Calculated properties

compound; space group; case; method; remark; result; observed
YLaSi₂; Amm2; -; MACE-MPA-0 (machine-learned potential); -; volume 23.8 Å³/atom; -
Ba₂GeSe₄; P2₁/m; S_Se (site 2 of 3), 1 of 16 replaced; B1WC; -; "calculated widest gap near the Fermi level 2.514 eV; calculated gap between filled and empty levels 2.514 eV"; -
ordered Tl₂Cd₀.₅Hg₀.₅SiTe₄; P-42m; -; ωB97X; -; calculated band gap 4.81 eV; -
TiTe₂ (titanium(IV) telluride); R-3m; two-dimensional structure, 4-layer slab; HSE06+D3(BJ); -; calculated band gap 0.00 eV; bulk TiTe2 (P-3m1): band gap = 0 eV (metallic, no gap)
AgAuMn; I4mm; (100) surface plane, t_film = 8.3 Å; WC; -; net magnetic moment 1.41 μB/atom; -
Li2ZrF6; P-31m; -; r2SCAN+D3(BJ)-ATM; -; calculated smallest direct gap 7.582 eV; -
Ni₉Ti₂Sb; P4/mmm; -; r2SCAN; -; density of states within about 0.4 eV of the Fermi level 0.472 states/eV per atom; -
ordered Cs₀.₆Rb₀.₄I; -; (100)-oriented slab, ~8 Å slab cut parallel to the {211} planes of the cubic parent structure; sX-LDA; -; calculated smallest direct gap 3.177 eV; -
Y₂SiGeO₇; P4₃; -; HSE06; -; formation energy -3.05 eV/atom; -
Co₃Zn₅Pt; Imm2; -; r2SCAN; -; "density of states within about 0.4 eV of the Fermi level 0.610 states/eV per atom; spin polarisation near the Fermi level -45.39 %; largest spin moment on one atom 1.503 μB"; -
WNi3; I4/mmm; neutral W vacancy, 36-atom cell, W-rich; HSE06; doubtful: it includes the strain energy of another functional's geometry; formation energy 0.97 eV; -
Co₅Ir₂; R-3m; -; PBEsol; without LO-TO splitting; highest zone-center phonon frequency 291 cm-1; -
Zr3RuRh2; P-3m1; (10-10) surface, 4.0 Å film; PET-OMAD-S (machine-learned potential); -; surface energy 1.86 J/m2; -
Mg5NiRh5P; C2/m; close pair; HSE06; -; density of states within about 0.4 eV of the Fermi level 0.224 states/eV per atom; -
Nb₂Se; P4/nmm; -; rev-vdW-DF2; -; formation energy -0.54 eV/atom; -
ordered Sn₀.₂₅Ge₀.₇₅P; C2/m; -; rev-vdW-DF2; -; volume 23.0 Å³/atom; -
PdSrSi; P2₁3; -; vdW-DF; -; density of states within about 0.4 eV of the Fermi level 0.311 states/eV per atom; -
Cu₂Ba₃O₅; Immm; (010) surface plane, t_film = 6.1 Å; HSE06; -; calculated smallest direct gap 1.186 eV; -
ordered Mg₁.₅Zn₁.₅La; R3m; neutral V_Zn (site 1 of 3), periodic cell with 32 atoms; HSEsol; -; density of states within about 0.4 eV of the Fermi level 0.375 states/eV per atom; -
ordered InP₀.₅Sb₀.₅; P-3m1; neutral In_P (site 2 of 2), pure-element reservoirs, 36-atom supercell; r2SCAN; doubtful; formation energy 0.71 eV; -
Al₂FeZr₆; P-62m; neutral Fe_Zr (13-fold site), periodic cell with 27 atoms; PBEsol; -; "mean outward shift of the defect site's first shell of neighbours -0.057 Å; largest shift of a host atom 0.168 Å"; -
VNbHf₂N₄; Cm; (010) surface plane, t_film = 4.7 Å; r2SCAN+rVV10; -; density of states within about 0.2 eV of the Fermi level 0.505 states/eV per atom; -
pyrite-type palladium dinitride; Pa-3; Sb_Pd, 1 of 8 replaced; LDA; -; calculated gap between filled and empty levels 0.000 eV; -
AlGa₂NiRu₂Ti₂Hf; Amm2; -; r2SCAN; -; "reflectance at 589 nm 55.96 %; refractive index at 589 nm 3.897; extinction coefficient at 589 nm 3.379; refractive index at 193 nm 1.343; extinction coefficient at 193 nm 2.168"; -
RhZrAs; Pnma; -; PBEsol+DMFT; -; "largest lasting moment of a d shell in the paramagnet 0.000 μB; largest instantaneous moment of a d shell 1.188 μB"; -
Cd4PbSn3S8; Pmm2; -; PBEsol; -; formation energy -0.50 eV/atom; -
Cu₅Ag₂; I4/mmm; -; LDA; doubtful: it includes the strain energy of another functional's geometry; formation energy 0.06 eV/atom; -
Tl₅LaS₄; C2/m; -; r2SCAN; -; shortest distance between two atoms 2.833 Å; -
SrPb2O2Cl2; C2/m; sheet, 2 layers; LDA; -; ionization energy 6.31 eV; -
In₃Pd₂Ca₂; -; (110)-oriented slab, thickness ≈ 8 Å, indices referred to the ordered cell, Ba substituted for the outermost Ca; PBEsol; doubtful; density of states within about 0.2 eV of the Fermi level 0.542 states/eV per atom; -
CoPt2; Cmcm; -; LDA; -; net magnetic moment 0.79 μB/atom; -
MnBa₂B₂O₆; C2/m; -; PBEsol; not the ground state; net magnetic moment 0.45 μB/atom; -